Calculated properties

* GaPd2 (Pnma, No. 62): PBE0 formation energy -0.81 eV atom⁻¹; vs experimental value: formation enthalpy -193 kJ/mol (give or take 0.021, by high-temperature direct synthesis calorimetry)
* stibnite antimony trisulfide (Pnma, No. 62): HSE06, corrected for spin-orbit coupling formation energy -0.25 eV atom⁻¹; vs experimental value: formation enthalpy -157.7 kJ/mol (298 K)
* antifluorite diberyllium boride: RPBE G_iso 110 GPa, isotropic Young's modulus 263 GPa, isotropic Poisson ratio ν 0.191, stiffness matrix element C11 255 GPa, stiffness matrix element C12 84.8 GPa, stiffness matrix element C13 84.8 GPa; vs experimental value: shear modulus 123 GPa (ceramic, ultrasonic velocity)
* PbF2 (lead fluoride) (Fm-3m, No. 225): r2SCANh (remark: without LO-TO splitting) highest optical phonon frequency at Γ 251 1/cm; vs experimental value: highest zone-centre phonon 257 cm⁻¹ (300 K, Raman scattering)